Simulation summary

Calculations on gamma-HZr (applied [001]–[100] shear of +2.25%) with DFT-PBE yield a density of states within about 0.2 eV of the Fermi level of 0.545 states/eV per atom, a mean Fermi velocity of 3.104 10⁵ m/s, a Drude plasma energy (mean over directions) of 3.962 eV, a resistivity times mean free path, ρλ (mean over directions) of 12.98 10⁻¹⁶ Ω m², an energy relative to the unstrained cell of 0.962 meV/atom and a shear stress of 1.060 GPa. Calculations on rutile-type O2Os (P = 10 GPa) with DFT-PBE yield a density of states within about 0.2 eV of the Fermi level of 0.447 states/eV per atom. Calculations on ε-H2Hf (space group I4/mmm) with SCAN yield a density of states within about 0.2 eV of the Fermi level of 0.165 states/eV per atom and a mean Fermi velocity of 5.282 10⁵ m/s. Calculations on CGeTi2 MAX phase (+3% equibiaxial strain in (0001), other strain components zero) with DFT-PBE yield a density of states within about 0.2 eV of the Fermi level of 0.419 states/eV per atom. Calculations on Nb3Ta (space group P4/mmm) (fixed TaMo3 cell) with DFT-PBEsol yield a density of states within about 0.2 eV of the Fermi level of 1.294 states/eV per atom, a mean Fermi velocity of 5.230 10⁵ m/s, a Drude plasma energy (mean over directions) of 9.568 eV, a Drude plasma energy (in the basal plane) of 9.561 eV, a Drude plasma energy (along c) of 9.584 eV and a resistivity times mean free path, ρλ (mean over directions) of 3.872 10⁻¹⁶ Ω m². With DFT-PBE, we obtain for CsCl-type AlRu a density of states within about 0.2 eV of the Fermi level of 0.781 states/eV per atom, a mean Fermi velocity of 5.634 10⁵ m/s, a Drude plasma energy (mean over directions) of 7.862 eV and a resistivity times mean free path, ρλ (mean over directions) of 5.529 10⁻¹⁶ Ω m². Calculations on TaRhAl2 (space group P4/mmm) with DFT-PBEsol yield a density of states within about 0.2 eV of the Fermi level of 0.521 states/eV per atom, a mean Fermi velocity of 4.971 10⁵ m/s, a shear modulus (Hill average) of 76.36 GPa, a Young's modulus (Hill average) of 201.0 GPa, an elastic constant C11 of 268.3 GPa and an elastic constant C12 of 155.4 GPa. With DFT-PBEsol, we obtain for cubic ReO3 (space group Pm-3m) (remark: doubtful) a density of states within about 0.2 eV of the Fermi level of 0.217 states/eV per atom. Calculations on Ti (space group P6/mmm) (-1% uniaxial strain along [1-100]) with DFT-PBE yield a density of states within about 0.2 eV of the Fermi level of 0.933 states/eV per atom and a mean Fermi velocity of 2.322 10⁵ m/s. With optB88-vdW, we obtain for famatinite Cu3SbS4 (space group I-42m) a density of states within about 0.2 eV of the Fermi level of 0.265 states/eV per atom. With DFT (LDA), we obtain for Al3Ti (space group Cmmm) a density of states within about 0.2 eV of the Fermi level of 0.521 states/eV per atom and a mean Fermi velocity of 4.591 10⁵ m/s. Calculations on Mo (space group Im-3m) (-0.8% biaxial strain in the (001) plane) with DFT-r2SCAN yield a density of states within about 0.2 eV of the Fermi level of 0.565 states/eV per atom, a mean Fermi velocity of 8.356 10⁵ m/s, a Drude plasma energy (mean over directions) of 8.764 eV, a Drude plasma energy (in the basal plane) of 8.789 eV, a Drude plasma energy (along c) of 8.712 eV and a resistivity times mean free path, ρλ (mean over directions) of 6.152 10⁻¹⁶ Ω m². Experiment gives Mo (Im-3m) a product of resistivity and mean free path of 6.2 10⁻¹⁶ Ω m² (film, 295 K, by Fuchs' model, Fuchs-Sondheimer fit of resistivity against thickness). Experiment gives unstrained Mo (Im-3m) a plasma energy of 7.46 eV (Drude fit by eye to infrared optical constants), a plasma energy of 7.5 eV and a plasma energy of 5.78 eV (from infrared Drude fit, optical).